First-principles data

formula & symmetry & system & method & remark & result & expt. \\
\hline
Fe2TeSO8F2 & C2, monoclinic & - & PBE0 & not the ground state & calculated band gap 4.2 eV & - \\
GeTe & - & (11-20) slab, approx. thickness 13 Å, Sn instead of the outermost Ge & GGA-PBE & - & ionization potential 4.1 eV & - \\
NaAuF4 & I4/mcm, tetragonal & - & PBE0 & doubtful & calculated widest gap near the Fermi level 4.699 eV & - \\
α-PbO & - & isolated sheet, layer count 4 & vdW-DF-C09 & - & ionization potential 4.1 eV & - \\
HfNb5N6 & P-6m2, hexagonal & - & TPSS & - & density of states within about 0.4 eV of the Fermi level 0.231 states/eV per atom & - \\
TaPO & P21/c, monoclinic & - & GGA-PBE & - & lowest optical phonon at the zone centre (negative if imaginary) 82.26 cm⁻¹ & - \\
kesterite Cu2ZnSnSe4 & I-4, tetragonal & - & GGA-PBE & doubtful: the k-points may have missed a band edge, or a crossing of bands & calculated gap between filled and empty levels 0.030 eV & - \\
BiSbSe2Te & R3m, rhombohedral & - & PBE+D3(BJ) & - & hole mass (harmonic mean over directions) 0.128 m_e; shear modulus (Hill average) 24.61 GPa; Young's modulus (Hill average) 61.17 GPa; elastic constant C11 83.57 GPa; elastic constant C12 24.10 GPa & - \\
RbAsF6 & R-3 & (11-20) surface, 7.8 Å film & HSE03 & - & calculated smallest direct gap 7.249 eV & - \\
ZrSiC2 (10-10) & P63mc, hexagonal & 11.4 Å thin film & r²SCAN & - & surface energy 1.2 J/m2 & - \\
Ru2PtNi (110) & P4mm, tetragonal & 9.5 Å thin film & GGA-PBE & - & work function 5.0 eV & - \\
TiCuAl4 & Cmmm, orthorhombic & neutral Al antisite on the Cu site, 24-atom cell, chemical potentials of the pure elements & GGA-PBE & - & formation energy 0.7 eV & - \\
InGaAl2P4 & Cm & - & GGA-PBE & - & calculated smallest direct gap 1.769 eV & - \\
ordered GaSe0.75S0.25 & P3m1, trigonal & neutral S antisite on the Se site (site 2 of 3), 32-atom cell, chemical potentials of the pure elements & SevenNet-0+D3(BJ) (machine-learned potential) & - & formation energy -0.3 eV & - \\
MoSSe & P-6m2 & - & rVV10 & - & calculated widest gap near the Fermi level 0.534 eV; calculated gap between filled and empty levels 0.534 eV & MoSSe (P3m1): optical gap 1.78 eV (film, 1 layer, 0 K, photoluminescence of the neutral exciton) \\
Sb2S3 & R-3m & - & optB88-vdW & doubtful: the gap is so narrow that the bands may be inverted & electron effective mass 0.16 m_e & - \\
NbSiC2 (11-20) & R3m, rhombohedral & 9.6 Å thin film & r²SCAN & - & surface energy 1.8 J/m2 & - \\
MgCdZn4O6 & P3m1 & neutral O vacancy (site 3 of 6), 36-atom cell, from the pure elements & LDA & doubtful: it includes the strain energy of another functional's geometry & formation energy 4.4 eV & - \\
hcp Ru (10-10) & P63/mmc, hexagonal & 9.4 Å thin film & GGA-PBE & - & surface energy 3.0 J/m2 & - \\
HInO2 & Pmn21, orthorhombic & neutral H monovacancy, cell size N_atoms = 32 & HSE06+D3(BJ) & - & calculated gap between filled and empty levels 2.139 eV; net spin moment of the cell 1 μB; largest spin moment on one atom 0.620 μB & - \\
LiInO2 & I41/amd & (110) surface, 4.6 Å film & HSE06@PBE & - & calculated smallest direct gap 2.791 eV & - \\
ordered CdS0.6Se0.4 (100) & I-4m2, tetragonal & 4.2 Å thin film & LDA & - & ionization potential 6.1 eV & - \\
TaZrN (100) & P4/nmm, tetragonal & 6.2 Å thin film & PET-OMAD-S (machine-learned potential) & - & surface energy 2.2 J/m2 & - \\
zinc-blende GaN (110) & F-43m, cubic & 4.8 Å thin film & PBE0@PBE & - & calculated band gap 3.2 eV & bulk GaN (zincblende, F-43m): band gap 3.3 eV (0 K) \\
Ti5Al2C3 MAX phase & - & Pb substituting for Al, x_Pb = 16.7% & LDA & - & density of states within about 0.4 eV of the Fermi level 0.349 states/eV per atom & - \\
In3AlGaP5 & Cm, monoclinic & - & GFN1-xTB (tight binding) & - & volume 24 Å³/atom & - \\
Cs2PdPt2Se4 (110) & Fmmm, orthorhombic & 5.7 Å thin film & r²SCAN & - & mean distance to the nearest neighbour 2.658 Å; shortest distance between two atoms 2.329 Å & - \\
B2 ZrRu & Pm-3m & neutral Ru vacancy, 32-atom cell, Zr-rich & MACE-MPA-0 (machine-learned potential) & - & formation energy 0.8 eV & - \\
PbCdI4 & P3m1, trigonal & neutral I monovacancy (site 1 of 4), 24-atom cell, chemical potentials of the pure elements & LDA & - & formation energy 2.5 eV & - \\
CrF3 & R-3c, rhombohedral & H substituting for F, 1 out of 24 & GGA-PBE & - & net spin moment of the cell 24 μB; largest spin moment on one atom 2.844 μB & - \\
Na3Au & Fm-3m, cubic & - & r²SCAN & - & formation energy -0.2 eV/atom & - \\
hexagonal NbSi2 & - & - & WC & - & density of states within about 0.4 eV of the Fermi level 0.329 states/eV per atom & - \\